Calculated properties

crystal, symmetry, functional, remark, result, measured
tetragonal Sc₂W, "I4/mcm, No. 140", DFT-r2SCAN, -, magnetization M 0.00 μB/atom, -
cubic Lu₃GaC, "Pm3̄m, No. 221", DFT-PBEsol, -, volume 20.1 Å³ per atom, -
monoclinic BiAl₂Se₅, "P2₁/c, No. 14", r²SCAN+rVV10, -, magnetization M 0.00 μB/atom, -
Fe4N, R-3m, DFT-r2SCAN, the magnetic order is undecided, magnetization M 2.21 μB/atom, "Fe4N (γ', Pm-3m): saturation moment per atom = 1.76 μB (low temperature)"
SrAgScTe3, Cmcm, r²SCAN+rVV10, -, volume 28.8 Å³ per atom, -
hexagonal La₅Si₃O, "P6₃/mcm, No. 193", DFT-r2SCAN, -, volume 25.9 Å³ per atom, -
rhombohedral SiI₂(112̄0), "R3̄, No. 148", DFT-r2SCAN, -, specific surface energy 0.01 J m⁻², -
orthorhombic HgCd₂Te₃, "Imm2, No. 44", DFT-r2SCAN, -, mass density 6.32 g/cm3; formation energy with respect to competing phases 4 meV per atom, -
dolomite-type MgSn(BO₃)₂, -, DFT-r2SCAN, -, volume 9.6 Å³ per atom, volume = 9.55 Å³/atom (diffraction)
monoclinic VCuSi₂, "C2, No. 5", DFT-r2SCAN, -, formation enthalpy -0.32 eV/atom, -
triclinic Ag₃ZrNbS₅, "P1̄, No. 2", r²SCAN+rVV10, -, volume 19.9 Å³ per atom, -
tetragonal MgCu₂Sb₂, "P4̄m2, No. 115", r²SCAN+rVV10, -, mass density 6.08 g/cm3; cohesion energy 3.19 eV/atom; total DOS at the Fermi energy 0.456 per eV per atom, -